DFT results

Measurements on AgI (P6mm) find a volume of 34.45 Å³/atom (diffraction). NaCl-type AgI was studied in GFN1-xTB (tight binding), where its mean atomic volume equals 28.9 A^3/atom.
Within HSE12s, Pt6CdAg3 (space group No. 6) is found to have a mean atomic volume of 16.0 A^3/atom.
MgGa2TiO6 (space group No. 146) was studied in hybrid DFT (HSE06), where its mean atomic volume equals 9.9 A^3/atom.
InGa4AlSb6 (space group P3m1) was studied in PET-MAD-S 1.6 (machine-learned potential), where its mean atomic volume equals 30.0 A^3/atom.
Within hybrid DFT (HSE06), ScInS2 (space group No. 194) is found to have a mean atomic volume of 22.6 A^3/atom.
Within optPBE-vdW, TlGeP (space group No. 156) is found to have a mean atomic volume of 27.5 A^3/atom.
GaIn4As5 (space group No. 8) was studied in DFT (PBEsol), where its mean atomic volume equals 27.0 A^3/atom.
In the lab, KZnF3 (Pm-3m) at ambient pressure shows a volume of 13.29 Å³/atom (diffraction). perovskite KZnF3 (space group No. 221) (at a pressure of 10 GPa) was studied in DFT (PBEsol), where its mean atomic volume equals 12.1 A^3/atom.
Within mBEEF, Cs3AuCl2 (space group No. 139) is found to have a mean atomic volume of 46.6 A^3/atom.
Within HSE06+D3(BJ), SbNS2F6 (space group No. 12) is found to have a mean atomic volume of 17.0 A^3/atom.
SnPb3SeTe3 (space group No. 160) was studied in SevenNet-l3i5 (machine-learned potential), where its mean atomic volume equals 33.4 A^3/atom.
Within r²SCAN+SOC, Pb2Sn2SSe3 (space group No. 25) (uniaxially strained by -0.75% along [010]) is found to have a mean atomic volume of 27.7 A^3/atom.
Within optPBE-vdW, KNaOsO4 (space group I-4) is found to have a mean atomic volume of 19.6 A^3/atom.
Within DFT (PBEsol), AlBP2 (space group P-4m2) is found to have a mean atomic volume of 15.7 A^3/atom.
Within MACE-MPA-0 (machine-learned potential), La6As3P (space group No. 8) is found to have a mean atomic volume of 33.3 A^3/atom.
Within r²SCAN+SOC, HfNbCN (space group No. 109) is found to have a mean atomic volume of 11.5 A^3/atom.
Within HISS, W5Pt (space group No. 65) is found to have a mean atomic volume of 15.6 A^3/atom.
Experiment gives unstrained KYS2 (R-3m) a volume of 25.54 Å³/atom (293 K, diffraction). KYS2 (space group No. 166) (+2% (11-20) biaxial strain) was studied in DFT (PBEsol), where its mean atomic volume equals 25.8 A^3/atom.
MgY3Ga2 (space group P4/mmm) was studied in hybrid DFT (HSE06), where its mean atomic volume equals 24.2 A^3/atom.
Sr2IrZn (space group No. 38) was studied in PET-MAD-S 1.6 (machine-learned potential), where its mean atomic volume equals 27.9 A^3/atom.
Within hybrid DFT (HSE06), MoFe3Si2 (space group No. 123) (uniaxially strained by +1.6% along [001]) is found to have a mean atomic volume of 10.9 A^3/atom.
CoCu (space group No. 194) was studied in DFT (PBEsol), where its mean atomic volume equals 10.9 A^3/atom.
Within vdW-DF3-opt2, CuGaSeTe (space group No. 24) (+0.8% (100) biaxial strain) is found to have a mean atomic volume of 24.9 A^3/atom.
Cr2Ni (space group No. 227) was studied in AM05, where its mean atomic volume equals 11.2 A^3/atom.